Simulation summary

AcNbO4 (I41/amd) was studied in DFT-HSE06, where its computed direct band gap equals 6.10 eV, its volumetric mass density equals 6.03 g/cm³ and its E_compound − E_competing phases equals 39 meV per atom.

Within r2SCAN+rVV10, Pb(OH)I (P3m1) is found to have a formation energy of -0.99 eV/atom.

tetragonal Ga2Ir3Mn2Os (P-4m2) was studied in DFT-r2SCAN, where its V/N equals 13.7 Å3/atom.

rhombohedral CdMnO3 (R-3) was studied in r2SCAN+rVV10, where its volumetric mass density equals 6.45 g/cm³ and its energy of cohesion equals 4.47 eV/atom.

Within r2SCAN+rVV10, EuCO3 (Pmmn) is found to have a V/N of 11.2 Å3/atom.

Within r2SCAN+U+rVV10, WCl3 (R-3c) is found to have a maximum atomic magnetic moment μ_max of 1.86 μ_B, a magnetisation μ0M of 0.00 T and a lowest energy among non-FM spin configurations, referenced to FM of -8.8 meV per magnetic atom.

SrBCBr (Cmce) was studied in DFT-r2SCAN, where its volumetric mass density equals 4.22 g/cm³, its E_compound − E_competing phases equals 9 meV per atom and its energy of cohesion equals 5.37 eV/atom.

Within DFT-r2SCAN, orthorhombic Cl2O8Sr (Fddd) is found to have a volumetric mass density of 3.41 g/cm³, an E_compound − E_competing phases of 97 meV per atom and an energy of cohesion of 3.17 eV/atom. As measured, Cl2O8Sr (phase not stated) has a density of 3 g/cm³ (298 K).

HfCo5 (F-43m) was studied in DFT-r2SCAN, where its maximum atomic magnetic moment μ_max equals 1.92 μ_B, its magnetisation μ0M equals 1.21 T, its abs(P(EF)) equals 53 % and its lowest energy among non-FM spin configurations, referenced to FM equals 114 meV per magnetic atom.

Within DFT-HSE06, LiFeO2 (Pnnm) is found to have a formation energy of -1.84 eV/atom. In the lab, LiFeO2 (alloy, Fm-3m) shows a formation enthalpy of -1.945 eV/atom (solution calorimetry).

Within DFT-HSE06, LiMgAgC4 (P2/c) is found to have a computed direct band gap of 3.62 eV.

Within DFT-r2SCAN, zircon-type DyO4V is found to have a theoretical specific capacity for lithium insertion of 94 mAh/g, an average Li intercalation voltage of 1.31 V and a largest strain induced by full lithium uptake of 2.3 %.

Within DFT-PBE, orthorhombic BaLaO4Sc (Cmc2_1) is found to have a formation energy of -3.21 eV/atom.

Within DFT-PBEsol, tetragonal GeMn2O4 (I-42d) is found to have a magnetic moment of 0.00 μB/atom.

tetragonal Cs2MgO4Si (I-4) was studied in DFT-r2SCAN, where its formation energy equals -2.64 eV/atom.

monoclinic AlCrH2O4 (Pc) was studied in DFT-PBE, where its computed direct band gap equals 2.39 eV.

Within r2SCAN, of the electrons alone, at long wavelengths, tetragonal Ba2HfO4 (I4/mmm) is found to have an optical refractive index of 2.018 and a birefringence δ of 0.026.

Within DFT-PBE, orthorhombic BiLaMn2O6 (Imm2) is found to have a maximum atomic magnetic moment μ_max of 3.29 μ_B, a magnetisation μ0M of 0.76 T, an abs(P(EF)) of 100 % and a lowest energy among non-FM spin configurations, referenced to FM of 32 meV per magnetic atom.

Within DFT-PBE, monoclinic NiPtRh3 (Cm) is found to have a maximum atomic magnetic moment μ_max of 0.37 μ_B, a magnetisation μ0M of 0.12 T, an abs(P(EF)) of 1 % and a lowest energy among non-FM spin configurations, referenced to FM of 0.0 meV per magnetic atom.

monoclinic F6GdNa3 (P2_1/m) was studied in r2SCAN+rVV10 (remark: the magnetic order is undecided), where its magnetic moment equals 0.00 μB/atom.

Rb2ZnBr4 (P21/m) was studied in DFT-HSE06, where its computed direct band gap equals 4.92 eV.

tetragonal Lu2O6Te (P4_2/mnm) was studied in DFT-HSE06, where its V/N equals 13.1 Å3/atom.

Within DFT-r2SCAN, LiGaF4 (P3) is found to have a computed bandgap energy of 5.91 eV.

Within DFT-r2SCAN, hexagonal Au2GdLuSi2 (P-6m2) is found to have a volumetric mass density of 10.89 g/cm³, an E_compound − E_competing phases of -5 meV per atom, an energy of cohesion of 4.94 eV/atom and a DOS(EF) of 0.27 per eV per atom.

rhombohedral Be15Nb2Ni2 (R-3m) was studied in DFT-r2SCAN, where its magnetic moment equals 0.00 μB/atom.

Within r2SCAN+rVV10, rhombohedral CaH6O6Pt (R3) is found to have a formation energy of -1.34 eV/atom.

Within DFT-r2SCAN, Sr2CuCoO4 (P42/mcm) is found to have a maximum atomic magnetic moment μ_max of 2.17 μ_B, a magnetisation μ0M of 0.00 T and a lowest energy among non-FM spin configurations, referenced to FM of -40 meV per magnetic atom.

Sn2GeTe3 (P-3m1) was studied in r2SCAN+rVV10, where its V/N equals 29.7 Å3/atom.

Within r2SCAN+U, monoclinic F3NaV (Cc) is found to have a formation energy of -2.93 eV/atom.

MgSiN2 (Pmc21) was studied in DFT-HSE06, where its computed bandgap energy equals 4.75 eV. As measured, MgSiN2 (wurtzite-type superstructure, orthorhombic, Pna21) has a band gap of 5.6 eV (powder, X-ray absorption and emission spectroscopy).

Within DFT-HSE06, orthorhombic GaO6Y3 (Cmc2_1) is found to have a computed bandgap energy of 5.48 eV. In the lab, it shows a band gap of 5.49 eV (powder, UV-visible absorption).

Cd2MnS3 (Cm) was studied in DFT-r2SCAN, where its maximum spin polarization of the current over all directions equals 0.0 %, its maximum altermagnetic splitting ΔE_max equals 0.00 eV and its avg. altermagnetic splitting ΔE_avg equals 0.000 eV.